crystal, space group, system, functional, remark, result, experimental value
CuTiGe, P4/nmm, -, r2SCAN+SOC, -, volume 14 Å³/atom, -
Cd5Pt, Cmmm, -, DFT-HSE06, -, lowest optical phonon frequency at Γ (imaginary shown as negative) 63.85 cm^-1, -
Sr2Ag2AsPO8, Amm2, "+2% uniaxial strain along [010], other dimensions held", MGGAC, -, calculated band gap Eg 2.3 eV, -
ZnCu2SiO4, C2/m, -, DFT-HSE06, -, calculated band gap Eg 2.6 eV, -
MgRb2O2, Ibam, -, DFT-HSE06, -, calculated band gap Eg 3.9 eV, -
D019 Co3Mo, -, -, DFT-r2SCAN, -, formation energy per atom 0.1 eV/atom, "formation enthalpy -21.2 kJ/mol (298 K, solid-electrolyte emf data)"
AlAsSnSe, P3m1, -, RPA@r2SCAN, -, formation energy per atom -0.5 eV/atom, -
SnMoO4, P2_13, +3% biaxial strain parallel to (001), PET-OMat-S (machine-learned potential), -, strain energy per atom 1.656 meV per atom; mean in-plane stress (negative in compression) 0.422 GPa, -
OsNaCsO4, I-4, -, DFT-PBEsol, without LO-TO splitting, ω_max(Γ) 888 cm^-1, -
SnCd5Se5Te, P3m1, -, DFT-r2SCAN, -, formation energy per atom -0.6 eV/atom, -
Pd2Cd5Au, Cmmm, -, TM, -, volume 18 Å³/atom, -
SnIrZrLi, F-43m, -, DD-PBE0, -, calculated band gap Eg 1.8 eV, -